Computed values

Crystal	Space group	System	Theory	Result	measured
CdHgZnS3	No. 156	+2% biaxial strain in the (0001) plane	DFT (r2SCAN)	calculated VBM–CBM gap 0.9 eV	-
Ni4GeSi	No. 12	on the lattice of Pt4GeSi	optB86b-vdW	density of electronic states g(E) within roughly 0.2 eV on either side of the Fermi level 0.628 states/eV per atom	-
MgSc2C2	P-6m2	+1% biaxial strain in the (0001) plane	DFT (PBE)	ΔE vs. the undeformed cell 2.072 meV atom⁻¹; mean in-plane stress σ∥ (positive = tensile) 2.250 GPa	-
Mo3ReS4Te4	No. 6	+2.4% biaxial strain in the (001) plane	optB86b-vdW	calculated VBM–CBM gap 0.0 eV	-
MgCN2 (magnesium cyanamide)	No. 166	-	DFT (r2SCAN)	ρ_calc 2.471 g/cm3; mean nearest-neighbor separation 1.467 angstrom; a 3.255 angstrom; length of lattice vector c 14.13 angstrom; Mg-site bond length averaged over the 6 nearest neighbours 2.193 angstrom	a = 3.273, c = 14.128 Å (powder X-ray diffraction)
fluorite-type CoSi2	Fm-3m	+2.4% uniaxial strain along [111], other dimensions held	DFT (PBEsol)	frequency of the lowest Γ-point optical mode (negative values denote imaginary frequencies) 317.0 cm-1	-
TiZrTaV	No. 25	-	MACE-MPA-0 (machine-learned potential)	mean atomic volume 18 Å³ per atom	-
Ta5Pt3Si8	Pm	+0.75% biaxial strain in the (001) plane	DFT (r2SCAN)	first-shell Si bond distance (max.) 3.101 angstrom; out-of-plane strain ε⊥ for the (001) orientation -0.777 %	-